Calculated properties

[r2SCAN] MoAlO4 [Cmmm]: cell volume per atom = 10 A^3/atom
[PBEsol] InAlSb₂ [P4̄m2], -1.6% (001) biaxial strain: cell volume per atom = 31 A^3/atom
[HSE06] MgZnS₂ [Cm]: cell volume per atom = 21 A^3/atom
[PBEsol] Rb2K2CdP2 [R-3m]: cell volume per atom = 37 A^3/atom
[r2SCAN] CuSc₂ZrO [P4/mmm]: cell volume per atom = 16 A^3/atom
[PBEsol] CdZn₂Se₂Te [P3m1]: cell volume per atom = 26 A^3/atom
[r2SCAN+SOC] VMoSi₃Ge [Cm]: cell volume per atom = 13 A^3/atom
[r2SCAN] MnGaSn [I4mm], +1% (001) biaxial strain: cell volume per atom = 19 A^3/atom
[SevenNet-0+D3(BJ) (machine-learned potential)] Pb4O2F2IBr [Cmm2]: cell volume per atom = 23 A^3/atom
[B1WC] PbBi₂SnO₆ [R3]: cell volume per atom = 15 A^3/atom
[AM05] RbBrF2 [P63/mmc], -1% biaxial strain in the (0001) plane: cell volume per atom = 28 A^3/atom
[LDA] TlIO₃ [R3m]: cell volume per atom = 16 A^3/atom
[LDA] CdSnF₆ [P312]: cell volume per atom = 14 A^3/atom [experiment: CdSnF6 (R-3): volume 15.06 Å³/atom (diffraction)]
[HSE06] MgCd₃O₄ [P4̄3m], uniaxial [110] strain of -0.75%: cell volume per atom = 15 A^3/atom
[PBEsol] CuIn4Sb4S [R3m]: cell volume per atom = 31 A^3/atom
[r2SCAN] SiGe [P6̄m2], +1% (0001) biaxial strain: cell volume per atom = 22 A^3/atom
[r2SCAN] NiAlP [F4̄3m]: cell volume per atom = 13 A^3/atom
[HSE06] Ba2CuZn [R3m], at 3 GPa: cell volume per atom = 33 A^3/atom
[r2SCAN] AuNiO₂ [P6₃/mmc]: cell volume per atom = 11 A^3/atom
[PBEsol] Co3CuAl2 [P4mm], -1.5% biaxial strain in the (001) plane: cell volume per atom = 11 A^3/atom
[HSE06+D3(BJ)] PtNO₂F₆ [Cmmm], at p = 6 GPa: cell volume per atom = 11 A^3/atom
[r2SCAN] ScCuSe₂ [R3̄m]: cell volume per atom = 25 A^3/atom
[rVV10] NbMo₂Se₂Te₄ [P3m1]: cell volume per atom = 26 A^3/atom
[HSE06] PbHg₂ZnTe₄ [P4̄m2]: cell volume per atom = 36 A^3/atom